[DFT-r2SCAN] rhombohedral Ag1 C1 Ti2 (R-3m): density = 6.27 g cm⁻³, ΔE vs. competing phases = 31 meV atom⁻¹, cohesive energy (E_coh) = 5.51 eV atom⁻¹, density of states at the Fermi level = 0.48 per eV per atom
[an optimally tuned hybrid with spin-orbit coupling] AgAlTe2 (I-42d): computed bandgap energy = 2.34 eV; vs lab value: band gap 2.35 eV
[DFT-r2SCAN] cubic Co1 Ga1 Sc2 (311) surface (Fm-3m): workfunction = 3.59 eV
[DFT-r2SCAN] rhombohedral Er6 Ir1 Rb7 S14 (3-1-27) surface (R-3) (remark: may be polar): E_surf = 0.52 J/m2
[DFT-r2SCAN] orthorhombic Cu1 In1 Ni1 Pt1 (Pmmm): bulk modulus B = 175 GPa
[r²SCAN+rVV10] tetragonal Ag1 La1 Sb2 (112) surface (P4/nmm): workfunction = 4.19 eV
[DFT-r2SCAN] orthorhombic Cu1 Si3 Sr3 Zn2 (Cmcm): volume = 23.4 Å3/atom
[G0W0 with spin-orbit coupling] mullite-type Bi2Al4O9: computed bandgap energy = 4.70 eV
[r²SCAN+rVV10] In2(CN2)3 (R-3c): magnetic moment per atom = 0.00 μB/atom
[DFT-r2SCAN] cubic Bi2 Ca4 Se1 (Fd-3m): bulk modulus B = 29 GPa
[DFT-r2SCAN] monoclinic Ce1 O8 Th3 (C2/m): volume = 14.3 Å3/atom
[DFT-r2SCAN] tetragonal Au2 Ba1 Se4 Sn1 (P422): density = 6.95 g cm⁻³, ΔE vs. competing phases = 7 meV atom⁻¹, cohesive energy (E_coh) = 3.62 eV atom⁻¹
[DFT-r2SCAN] tetragonal N5 Nb1 Ti4 (I4/mmm): density = 6.03 g cm⁻³, ΔE vs. competing phases = 51 meV atom⁻¹, cohesive energy (E_coh) = 6.68 eV atom⁻¹, density of states at the Fermi level = 0.41 per eV per atom
[DFT-r2SCAN] monoclinic Er1 Ni1 Sc1 (101) surface (Pm), spin polarisation off: E_surf = 1.27 J/m2
[r²SCAN+rVV10] trigonal Cl1 O12 Sb4 Tl2 Y1 (P-31c): magnetic moment per atom = 0.00 μB/atom
[DFT-HSE06] monoclinic Ac1 O4 Ta1 (P21/c): computed bandgap energy = 5.16 eV